DFT results

MnIr$_{3}$ (I4/mmm, No. 139) was studied in r2SCAN, where its cell length a equals 3.815 Å and its lattice parameter c equals 7.665 Å. A neutral B-on-Sb antisite (site 2 of 3) in B6P2AsSb3 (P3m1) (48-atom cell, from the pure elements) was studied in r2SCAN, where its defect formation enthalpy ΔH$_{f}$ equals 1.47 eV. Within r2SCAN, a rutile SnO$_{2}$(101) slab (P4$_{2}$/mnm, No. 136) (5.3 Å thick) is found to have an EA of 6.20 eV. In experiments on SnO2 (P42/mnm), the electron affinity is 4.8 eV. a Fe$_{3}$Ir$_{8}$(100) slab (C2/m, No. 12) (12.2 Å thick) was studied in PET-OMat-S (machine-learned potential), where its surface energy σ equals 2.95 J/m^2. A nanosheet of AsNbO$_{4}$ (P$\bar{1}$, No. 2) (layer count 1) was studied in r2SCAN+D3(BJ)-ATM, where its cleavage energy equals 0.20 J/m^2. Zr$_{4}$BTe$_{4}$ (C2/m, No. 12) was studied in r2SCAN, where its cell length a equals 13.59 Å, its unit-cell edge length b equals 3.825 Å and its lattice parameter c equals 10.01 Å. Within r2SCAN, Tl$_{4}$C$_{2}$Se$_{5}$S (P1, No. 1) is found to have an average volume per atom of 27.7 Å³/atom. Within r2SCAN+rVV10+SOC, In substituting for Pb (site 1 of 4) in Pb7S5Se2 (C2/m) (1 in 21) (remark: doubtful: it includes the strain energy of another functional's geometry) is found to have a substitution energy of 0.10 eV. Within PBEsol, a V$_{Al}$[0] center (site 1 of 4) in ordered Ga$_{0.5}$Al$_{0.5}$P (C2, No. 5) (32-atom cell, μ$_{i}$ = μ$_{i}$(pure element)) is found to have a defect formation enthalpy ΔH$_{f}$ of 4.73 eV. Within r2SCAN, the (001) surface of Y2Pt2In3 (C2/m) (20.3 Å film) is found to have a surface energy σ of 1.07 J/m^2. Within HSE06, a Cs$_{K}$ center in KIBr$_{6}$ (C2/m, No. 12) (sublattice concentration 1/4) is found to have a calculated widest DOS gap near the Fermi level E$_{F}$ of 2.350 eV and a calculated energy separation between the highest filled and lowest empty states of 2.350 eV. Within HSE06, the (0001) surface of Mg2RuIn (P63/mmc) (16.7 Å film) is found to have a work function Φ of 3.27 eV. Within r2SCAN, an Y$_{Ba}$ center in BaTeSe$_{2}$ (P4mm, No. 99) (sublattice concentration 1/8) is found to have a substitution energy of 1.05 eV. Within r2SCAN, the (100) surface of Au3Ag4Sn2 (C2/m) (8.9 Å film) is found to have a calculated band gap of 0.00 eV. Within r2SCAN, a Ni$_{3}$Si$_{4}$(11$\bar{2}$0) slab (R$\bar{3}$m, No. 166) (5.4 Å thick) is found to have a work function Φ of 4.96 eV. A Pt$_{Nb}$[0] center (site 2 of 5) in Nb$_{14}$VPt (P4/mmm, No. 123) (32-atom cell, μ$_{i}$ = μ$_{i}$(pure element)) was studied in PET-OMat-S (machine-learned potential), where its defect formation enthalpy ΔH$_{f}$ equals -1.41 eV. Within HSE06+D3(BJ), a Si$_{B}$ center (site 1 of 2) in BS$_{2}$ (P2$_{1}$/c, No. 14) (sublattice concentration 1/16) is found to have a calculated widest DOS gap near the Fermi level E$_{F}$ of 1.726 eV, a calculated energy separation between the highest filled and lowest empty states of 0.948 eV, a net spin magnetisation per cell of 1 μB and a maximum spin magnetic moment on a single atom of 0.142 μB. Within MACE-MPA-0 (machine-learned potential), ScAlO$_{3}$ (Pm$\bar{3}$m, No. 221) is found to have an average volume per atom of 9.6 Å³/atom. Experimentally, ScAlO3 (Pnma) has a volume of 9.30 Å³/atom (293 K, diffraction). Gd substituting for Nb (site 2 of 2) in BiNbO4 (P-1) (1 in 4) was studied in PBEsol, where its cell length a equals 5.453 Å, its unit-cell edge length b equals 7.683 Å, its lattice parameter c equals 7.807 Å, its average bond length at the dopant site (6 nearest neighbors) equals 2.304 Å and its lattice volume change on a per-atom basis equals -0.006 %. HfRuCo$_{4}$ (F$\bar{4}$3m, No. 216) was studied in PBEsol, where its net magnetic moment μ equals 1.05 μ_B/atom. C substituting for N (site 6 of 6) in BaWN3 (P1) (8.33% C) was studied in HISS, where its calculated widest DOS gap near the Fermi level E$_{F}$ equals 1.026 eV, its calculated energy separation between the highest filled and lowest empty states equals 1.026 eV, its net spin magnetisation per cell equals 1 μB and its maximum spin magnetic moment on a single atom equals 0.156 μB. stannite Cu2HgGeS4 (I-42m) was studied in SCAN0, where its calculated widest DOS gap near the Fermi level E$_{F}$ equals 1.857 eV and its calculated energy separation between the highest filled and lowest empty states equals 1.857 eV. Experimentally, Cu2HgGeS4 (high-temperature orthorhombic, Pmn21) has a band gap of 1.6 eV. A V$_{N}$[0] center (site 1 of 3) in Ga$_{2}$AlN$_{3}$ (P$\bar{4}$m2, No. 115) (supercell of 48 atoms) was studied in r2SCAN+D3(BJ) (remark: doubtful: the cell isn't fully relaxed), where its calculated widest DOS gap near the Fermi level E$_{F}$ equals 1.931 eV and its calculated energy separation between the highest filled and lowest empty states equals 0.000 eV. Experiment gives Ga2AlN3 (alloy, P63mc) a band gap of 4.09 eV (film, photoluminescence peak). TiTa$_{6}$W$_{5}$ (Immm, No. 71) was studied in PET-OMat-S (machine-learned potential), where its B$_{0}$ equals 218 GPa. Within SOGGA, a Nb$_{6}$Mo(100) slab (C2/m, No. 12) (5.1 Å thick) (remark: doubtful: it includes the strain energy of another functional's geometry) is found to have a surface energy σ of 2.80 J/m^2. The (10-10) surface of BaMo3Se3 (P63/m) (7.7 Å film) was studied in HSE06 (remark: doubtful), where its work function Φ equals 2.55 eV. Within r2SCAN, the (010) surface of LaCoC2 (Cc) (13.5 Å film) (remark: doubtful: the gap is so narrow that the bands may be crossed or inverted) is found to have a calculated minimum direct band gap of 0.262 eV. Within r2SCAN, a C$_{i}$[0] center in Ag$_{5}$Al$_{4}$ (I4/mmm, No. 139) (Al-rich environment, 27 atoms per supercell) is found to have a defect formation enthalpy ΔH$_{f}$ of 1.81 eV. An Au$_{Zn}$ center (site 4 of 4) in Cd$_{4}$Zn$_{4}$Se$_{7}$Te (Pm, No. 6) (sublattice concentration 1/8) was studied in HSE06, where its calculated widest DOS gap near the Fermi level E$_{F}$ equals 1.177 eV and its calculated energy separation between the highest filled and lowest empty states equals 0.000 eV. Within HSE06, MgZn$_{2}$HgSTe$_{3}$ (Pm, No. 6) is found to have a directionally averaged hole effective mass (harmonic mean) of 0.268 mₑ and a formation energy referenced to the Pm phases of MgZn$_{3}$STe$_{3}$ and MgHg$_{3}$STe$_{3}$ of -6.013 meV/atom. Within HSE06, Cu$_{3}$AgZn$_{2}$Si$_{2}$Te$_{8}$ (C2, No. 5) is found to have a calculated band gap of 0.98 eV. Within PBEsol, a Zn$_{Ge}$ center in Ti$_{5}$Ge$_{2}$Bi (Fmmm, No. 69) (sublattice concentration 1/8) is found to have a substitution energy of 1.72 eV.